compound  space group  functional  remark  result  expt.
Fe$_5$Al$_4$Si  C2/m  r²SCAN  -  largest local moment 2.00 μ_B; J$_s$ 0.00 T; magnitude of the spin polarisation P at the Fermi energy 0.00 %  -
FeVTe$_2$  P$\bar{3}$m1  HSE06  -  largest local moment 3.55 μ_B; J$_s$ 0.00 T; energy by which FM order is favored over the best competing order -55 meV per magnetic atom  -
Fe2Co2Ge  R-3m  r²SCAN  -  largest local moment 2.85 μ_B; J$_s$ 1.72 T; magnitude of the spin polarisation P at the Fermi energy 24 %; energy by which FM order is favored over the best competing order 133 meV per magnetic atom  -
Ba$_7$RhTa$_{16}$O$_{48}$  C2/m  r2SCANh  -  largest local moment 0.83 μ_B; J$_s$ 0.01 T  -
V$_3$W$_2$O$_{12}$  Pbcn  r2SCAN+U  -  largest local moment 0.61 μ_B; J$_s$ 0.13 T; magnitude of the spin polarisation P at the Fermi energy 100 %; energy by which FM order is favored over the best competing order 9 meV per magnetic atom  -
SrCoO$_3$  C2/m  r²SCAN  -  largest local moment 0.88 μ_B; J$_s$ 0.20 T; energy by which FM order is favored over the best competing order 4 meV per magnetic atom  SrCoO3 (Pm-3m): net moment = 0.5 μB/atom (on a bulk sample); SrCoO3 (cubic perovskite, Pm-3m): ordered moment = 2.1 μB (polycrystal, for Co, electrochemical synthesis)
Cu$_3$Nb$_2$O$_8$  P$\bar{1}$  r2SCANh  -  largest local moment 0.72 μ_B; J$_s$ 0.00 T; energy by which FM order is favored over the best competing order -6 meV per magnetic atom  ordered moment = 0.89 μB (triclinic, polar helicoidal magnetic phase, powder, for Cu, 1.6 K)
AlVO$_3$  R$\bar{3}$  r2SCAN+rVV10  the magnetic order is undecided  largest local moment 1.45 μ_B; J$_s$ 0.00 T  -
CaBiMg$_{28}$Cr$_2$O$_{32}$  Cm  HSE06  the magnetic order is undecided  largest local moment 3.03 μ_B; J$_s$ 0.02 T; energy by which FM order is favored over the best competing order -14 meV per magnetic atom  -
Y$_{10}$Ga$_3$Si$_3$  P$\bar{6}$2m  r2SCAN+rVV10  -  largest local moment 0.05 μ_B; J$_s$ 0.01 T; magnitude of the spin polarisation P at the Fermi energy 10 %  -
Ag3(CO3)2  P-1  HSE06  the magnetic order is undecided  largest local moment 0.40 μ_B; J$_s$ 0.00 T; energy by which FM order is favored over the best competing order 0.0 meV per magnetic atom  -
KLi$_3$Fe(C$_2$O$_4$)$_3$  R$\bar{3}$c  r2SCAN+U  the magnetic order is undecided  largest local moment 3.50 μ_B; J$_s$ 0.17 T; energy by which FM order is favored over the best competing order 0.0 meV per magnetic atom  -
BaMn2Ru4O11  C2/c  r²SCAN  -  largest local moment 3.52 μ_B; J$_s$ 0.11 T; magnitude of the spin polarisation P at the Fermi energy 100 %; energy by which FM order is favored over the best competing order -108 meV per magnetic atom  -
tetragonal MnV$_2$O$_4$  I4$_1$/amd  r²SCAN  -  largest local moment 3.91 μ_B; J$_s$ 0.15 T; energy by which FM order is favored over the best competing order -48 meV per magnetic atom  MnV2O4 (Fd-3m): ordered moment = 4.2 μB (for Mn, roughly, at 5 K, by neutron diffraction, on a powder); MnV2O4 (spinel, Fd-3m): saturation moment per atom = 0.293 μB
Ge$_3$VS$_8$F$_{48}$  P$\bar{1}$  r2SCAN+rVV10  the magnetic order is undecided  largest local moment 0.76 μ_B; J$_s$ 0.01 T; energy by which FM order is favored over the best competing order 0.0 meV per magnetic atom  -
Co$_3$In$_2$O$_8$  C2/m  r²SCAN  the magnetic order is undecided  largest local moment 0.32 μ_B; J$_s$ 0.09 T; magnitude of the spin polarisation P at the Fermi energy 100 %; energy by which FM order is favored over the best competing order 3 meV per magnetic atom  -